Calculated properties

1. Co4BP3 in Pm: r²SCAN shear modulus 146 GPa, Young's modulus of elasticity 361 GPa
2. triclinic BaBiF₆ in #2: derived from G₀W₀@HSE06 ΔEg (G₀W₀ − HSE06) 1.97 eV
3. NaNiTc2O6 in C2/m: r2SCAN+U maximum local magnetic moment 1.61 Bohr magnetons, magnetization 0.00 T, FM stabilisation energy against the most favourable competing order -50 meV per magnetic atom
4. tetragonal Fe₂CoAs in #123: r²SCAN D_calc 8.15 g/cm3, signed distance to the hull of all other phases (positive above) 172 meV per atom, E_coh 4.24 eV per atom, DOS at EF 0.78 per eV per atom
5. triclinic lithium triborate (LiB₃O₅) in #1: r2SCAN+D4 volume 8.0 A^3/atom; vs observed: LiB3O5 (Pna21): volume 9.02 Å³/atom (148 K, diffraction)
6. monoclinic RbAu₂Br₅Cl₂ in #15, without spin polarization: r2SCAN+rVV10 D_calc 5.26 g/cm3, E_coh 2.50 eV per atom
7. orthorhombic ZrIrB in #62: r²SCAN ΔHf -0.83 eV per atom
8. monoclinic AgNiF₄ in #14: r2SCAN+U ΔHf -1.80 eV per atom
9. rhombohedral LiPdF₃ in #161: HSE average altermagnetic splitting ⟨ΔE⟩ from HSE06 0.015 eV
10. BiF3 in Fm-3m: HSE computed Eg (direct) 5.95 eV
11. monoclinic Na₂CdTiS₄ in #13: r2SCAN+rVV10 (remark: the crystal is unstable) exothermicity of the O₂ uptake reaction 5.47 eV per molecule
12. tetragonal YGa₆ in #125: r²SCAN magnetization M 0.00 μB/atom
13. TiTe2 in P42/mnm: r²SCAN magnetization M 0.00 μB/atom
14. rhombohedral Li₃Mn₄Ni₄Ge₄ in #160: r²SCAN maximum local magnetic moment 3.69 Bohr magnetons, magnetization 0.93 T, magnitude of the spin polarization at the Fermi level 38 %, FM stabilisation energy against the most favourable competing order 66 meV per magnetic atom
15. orthorhombic Rb₂Be₂O₃ in #64: r2SCAN+rVV10 ΔHf -2.32 eV per atom
16. hexagonal neodymium oxyhydride (NdHO) in #189: r²SCAN (remark: 4f moments left out) magnetization M 0.00 μB/atom